crystal; symmetry; method; remark; result; experiment
CaMg2As2(0001) (P-3m1) with a Mo(110) (Im-3m) overlayer, fit 3; -; r2SCAN+rVV10; -; "closest atomic contact across the interface 2.66 Å; interfacial dipole 2.21 eV"; -
Ge/Si0.84375Ge0.15625 grown on Si(001); -; HSE06 + SOC; -; "CBO (Si0.84375Ge0.15625 − Ge) -0.349 eV; VBO (Ge − Si0.84375Ge0.15625) 0.895 eV; calculated band gap Eg of Ge 0.455 eV; calculated band gap Eg of Si0.84375Ge0.15625 1.00 eV"; -
SnS2(0001) (P-3m1) with an InSbS3(001) (Pnma) overlayer; -; r2SCAN+rVV10; -; "ideal work of separation 0.200 J m⁻²; closest atomic contact across the interface 3.26 Å; interfacial dipole -0.0800 eV"; -
YOI/Bi2Se3 bilayer; -; r2SCAN+rVV10; -; "binding energy between the layers 11.7 meV Å⁻²; d_int 3.62 Å; interfacial dipole -0.0997 eV"; -
GaP/AlP grown on AlP(001); -; HSE06 + SOC; -; "CBO (AlP − GaP) -0.531 eV; VBO (GaP − AlP) 0.632 eV; calculated band gap Eg of GaP 2.15 eV; calculated band gap Eg of AlP 2.25 eV"; the interface of AlP with GaP (zincblende): valence band offset = 0.55 eV (GaP's edge is the higher)
ZnSiN2(010) (Pna2_1) covered by SrMg2N2(10-11) (P-3m1); -; r2SCAN+rVV10 with HSE06 band edges; -; "VBO (SrMg2N2 − ZnSiN2) 1.16 eV; CBO (SrMg2N2 − ZnSiN2) -0.772 eV"; -
Cu3NbSe4(110) (P-43m) with an Ag(110) (Fm-3m) overlayer, fit 2; -; r2SCAN+rVV10; -; "closest atomic contact across the interface 2.59 Å; interfacial dipole 0.202 eV"; -
AlF3(01-12) (R-3c) with a ZrO2(110) (Pca2_1) overlayer; -; r2SCAN+rVV10; -; "ideal work of separation 1.35 J m⁻²; closest atomic contact across the interface 1.79 Å; interfacial dipole -3.56 eV"; -
Pm-3m HfIr3(110) on Fm-3m CdO(100); -; r2SCAN+rVV10 with HSE06 band edges; this method failed a lab check: a barrier's change between two metals on one substrate; "n-SBH -1.15 eV; p-SBH 2.03 eV"; -
fcc Fe; -; r2SCAN meta-GGA; -; cell volume per atom 12.1 Å^3/atom; volume = 11.89 Å³/atom (diffraction)
RbErS2(0001) (R-3m) with a Ti3AlN(100) (Pm-3m) overlayer, fit 2; -; r2SCAN+rVV10; -; "closest atomic contact across the interface 3.16 Å; interfacial dipole 2.03 eV"; -
KTaO3/PbHfO3 grown on NdScO3(001); -; a dielectric-dependent hybrid + SOC; -; "VBO (KTaO3 − PbHfO3) -0.832 eV; calculated band gap Eg of KTaO3 3.72 eV; calculated band gap Eg of PbHfO3 3.10 eV"; -
Ta4GaSi; I422; r2SCAN meta-GGA; -; formation energy -0.45 eV/atom; -
KCl(100) (Fm-3m) with a TiN(100) (Fm-3m) overlayer; -; r2SCAN+rVV10; -; "closest atomic contact across the interface 3.09 Å; interfacial dipole 0.636 eV"; -
CdTe(110) (F-43m) with a HfN(100) (Fm-3m) overlayer; -; r2SCAN+rVV10; this method failed a lab check: work of separation; ideal work of separation 1.12 J m⁻²; -
4H SiC(11-20) covered by NiSb2(010) (Pnnm); -; r2SCAN+rVV10 with HSE06 band edges; this method failed a lab check: a barrier's change between two metals on one substrate; "n-SBH 1.67 eV; p-SBH 1.47 eV"; -
YCuAl; P-62m; r2SCAN meta-GGA; -; incompressibility 88 GPa; -
Fm-3m Cu(100) on Pm-3m K3OI(100); -; r2SCAN+rVV10 with HSE06 band edges; this method failed a lab check: a barrier's change between two metals on one substrate; "n-SBH 0.209 eV; p-SBH 2.15 eV"; -
Cmcm ZrSi2(010) on P-3m1 La2O2Se(01-11); -; r2SCAN+rVV10 with HSE06 band edges; this method failed a lab check: a barrier's change between two metals on one substrate; "n-SBH 0.787 eV; p-SBH 2.47 eV"; -
IrF3(11-20) (R-3c) with a TiO2(100) (P4_2/mnm) overlayer; -; r2SCAN+rVV10; -; "ideal work of separation 2.69 J m⁻²; closest atomic contact across the interface 1.98 Å; interfacial dipole -0.948 eV"; -
ZnGeAs2(100) (I-42d) with a LuMg(100) (Pm-3m) overlayer, fit 2; -; r2SCAN+rVV10; -; "closest atomic contact across the interface 2.59 Å; interfacial dipole -1.27 eV"; -
ML InSe supported on Sb(0001); -; r2SCAN+rVV10 with HSE06 band edges; this method failed a lab check: a barrier's change between two contacts, against spectra; "n-SBH 0.469 eV; p-SBH 1.94 eV"; -
GaAs0.6875P0.3125/Hg0.1875Zn0.375Mg0.4375S grown on Ge(110); -; HSE06 + SOC; this method failed a lab check: barrier for electrons; CBO (Hg0.1875Zn0.375Mg0.4375S − GaAs0.6875P0.3125) -0.233 eV; -
NdRhO3(100) (Pnma) with a ZrB12(100) (Fm-3m) overlayer; -; r2SCAN+rVV10; -; "closest atomic contact across the interface 1.43 Å; interfacial dipole -0.0803 eV"; -
HgCdTe2(100) (P-4m2) [zincblende (110)] covered by La2BiO2(103) (I4/mmm); -; r2SCAN+rVV10 with HSE06 band edges; this method failed a lab check: a barrier's change between two metals on one substrate; "n-SBH 0.231 eV; p-SBH 0.201 eV"; -
C(110) (Fd-3m) covered by InGaSb2(100) (P-4m2) [zincblende (110)]; -; r2SCAN+rVV10 with HSE06 band edges; -; "VBO (InGaSb2 − C) 0.330 eV; CBO (InGaSb2 − C) -4.86 eV"; -
WC(11-20) (P-6m2) with an YNi2(111) (Fd-3m) overlayer; -; r2SCAN+rVV10; -; "ideal work of separation 4.01 J m⁻²; closest atomic contact across the interface 2.24 Å; ΔΦ (YNi2 relative to WC) -1.68 eV"; -
Fm-3m MgO(100) on P4/nmm AgLaOS(001), fit 2; -; r2SCAN+rVV10 with HSE06 band edges; -; "VBO (MgO − AgLaOS) -2.46 eV; CBO (MgO − AgLaOS) 1.84 eV"; -
Fddd TiGe2(111) on I4/mmm TiAl3(001), fit 3; -; r2SCAN+rVV10; -; "ideal work of separation 2.81 J m⁻²; closest atomic contact across the interface 2.51 Å; ΔΦ (TiGe2 relative to TiAl3) 0.0887 eV"; -
V2O5(001) (P2_1/m) with a GaS(0001) (P6_3/mmc) overlayer; -; r2SCAN+rVV10; -; "ideal work of separation 0.212 J m⁻²; closest atomic contact across the interface 3.10 Å; interfacial dipole -1.35 eV"; -
BeTe(001)/CaSi interface; -; r2SCAN with HSE06 band edges; "this method failed a lab check: a barrier's change between two contacts on one III–V crystal; this method failed a lab check: a barrier's change between two nitrides or other such compounds on Si or Ge"; "n-SBH 1.44 eV; p-SBH 0.968 eV"; -
Fm-3m CsF(100) on I4/mmm Ba3In2O6(001); -; r2SCAN+rVV10; -; "ideal work of separation 0.822 J m⁻²; closest atomic contact across the interface 2.72 Å; interfacial dipole -0.979 eV"; -